When EuZn (Pm$\bar{3}$m) is calculated with r2SCAN, the shear modulus is 26.6 GPa and the modulus of elasticity is 65 GPa. We ran r²SCAN+U on LiBeNiCo$_{3}$O$_{8}$ (R3m) (NM calculation) and found that its ΔE$_{f}$ is -1.52 eV per atom. Experimentally, ScFe2Si2 (Pbcm) has a volume of 13.44 Å³/atom (diffraction). When ScFe$_{2}$Si$_{2}$ (Pbcm) is calculated with PBE, the average volume per atom is 13.2 A^3/atom. We ran r2SCAN on Y$_{3}$Cu$_{3}$Sb$_{4}$ (I$\bar{4}$3d) and found that its ΔE$_{f}$ is -0.83 eV per atom. We ran r²SCAN+rVV10 on MnAsO4·H2O (C2/c) and found that its theoretical density is 3.74 g/cm³, its E$_{hull}$ (compound itself excluded from the hull) is -14 meV atom⁻¹ and its cohesive energy is 4.34 eV per atom. We ran PET-MAD, harmonic (on a structure that the potential relaxed and DFT didn't) on K$_{3}$TaSe$_{6}$ (P1) and found that its frequency of the softest zone-centre optic mode with a machine-learning interatomic potential (negative when imaginary) is 16 cm^-1, its maximum phonon frequency at Γ from a machine-learned interatomic potential (no NAC) is 295 cm^-1, its lowest cell-doubling zone-boundary phonon frequency (MLIP, imaginary modes shown as negative) is 3 cm^-1, its MLIP minimum phonon frequency ω$_{min}$ (negative if imaginary, otherwise 0) is 0 cm^-1, its MLIP maximum phonon frequency is 297 cm^-1 and its mean phonon frequency ⟨ω⟩ (MLIP) is 119 cm^-1. We ran r2SCAN on Hf3CoB2 (Amm2) and found that its theoretical density is 12.18 g/cm³, its E$_{hull}$ (compound itself excluded from the hull) is 82 meV atom⁻¹, its cohesive energy is 6.62 eV per atom and its DOS at E$_{F}$ is 0.54 per eV per atom. We ran HSE06 on AgAl$_{3}$Te$_{5}$ (Cm) and found that its average volume per atom is 32.1 A^3/atom. We ran r²SCAN+U on Li$_{2}$FeF$_{4}$ (C2) and found that its theoretical density is 3.24 g/cm³ and its E$_{hull}$ (compound itself excluded from the hull) is 49 meV atom⁻¹. When MgAuAs (P6$_{3}$mc) is calculated with r2SCAN, the shear modulus is 15 GPa and the modulus of elasticity is 42 GPa. When KAg$_{2}$P$_{3}$ (C2/c) is calculated with r²SCAN+rVV10, the average volume per atom is 21.1 A^3/atom. When LiRh6Si4 (P-6m2) is calculated with r2SCAN, the average volume per atom is 14.0 A^3/atom.